compound; space group; system; theory; result; experimental value
ordered Ga2Te0.75Se0.25; Amm2; -; PBEsol; volume 22.7 Å^3/atom; -
TaPt2; Fd-3m; on the lattice of TaCo2; r²SCAN; bulk elastic modulus 786 GPa; -
Hf5Ga2C3; R-3m; +1.6% biaxial strain in the (10-10) plane; MACE-MPA-0 (machine-learned potential); "strain energy E_s 6.490 meV atom⁻¹; average in-plane normal stress (+ tensile, − compressive) 4.047 GPa"; -
Ge10PbSn5; P3m1; -; PBEsol+SOC; density of states within about 0.4 eV of the Fermi energy 0.144 states/eV per atom; -
InGa5BP7; R3m; -; PET-OMAD-S (machine-learned potential); "modulus of rigidity (Hill average) 44.04 GPa; modulus of elasticity (Hill average) 111.8 GPa; single-crystal elastic constant C11 139.8 GPa; single-crystal elastic constant C12 52.75 GPa; single-crystal elastic constant C13 41.91 GPa; single-crystal elastic constant C33 179.0 GPa"; -
ZrSiSe4; I41/amd; -; r²SCAN; "m_h* (harmonic average over directions) 0.862 mₑ; modulus of rigidity (Hill average) 34.39 GPa; modulus of elasticity (Hill average) 88.90 GPa; single-crystal elastic constant C11 115.1 GPa; single-crystal elastic constant C12 25.92 GPa"; -
Cd5Se7Zn2; R3m; ε_biax = +1.5% in the (0001) plane; optPBE-vdW; calculated E_g (direct) 0.538 eV; -
BaNa6P; R-3m; -; r²SCAN; calculated bandgap 0.00 eV; -
cubic trizirconium tetranitride; -; -; SCAN; volume 11.1 Å^3/atom; volume 10.94 Å³/atom (diffraction)
Ag2MgS3SeZr; Pm; -; r²SCAN; Θ_D (elastic) 244.1 K; -
delafossite-type CuN2Nb; -; -; PBEsol; volume 12.2 Å^3/atom; -
Hg5Mg2Te7; R-3m; -; PBEsol; calculated bandgap 0.00 eV; -
CdO4SiZn; P2/m; -; r²SCAN; "onset of the high-absorption region (α ≥ 10/μm) 3.901 eV; reflectivity at 589 nm 12.09 %; RI at 589 nm 2.066; optical constant k at λ = 589 nm 0.001; RI at 193 nm 2.134; optical constant k at λ = 193 nm 0.502"; -
CoPdRhY4; P2/m; -; GAM; density of states within about 0.4 eV of the Fermi energy 0.752 states/eV per atom; -
AgCr6Se8; R-3; -; SevenNet-l3i5 (machine-learned potential); "single-crystal elastic constant C44 20.24 GPa; isotropic Poisson ratio (VRH) 0.350; polycrystalline longitudinal elastic wave velocity v_l 3.675 km s⁻¹; polycrystalline shear wave velocity 1.765 km s⁻¹; Θ_D (elastic) 222.1 K"; -
InLiSi; F-43m; -; HSE06; calculated bandgap 0.52 eV; -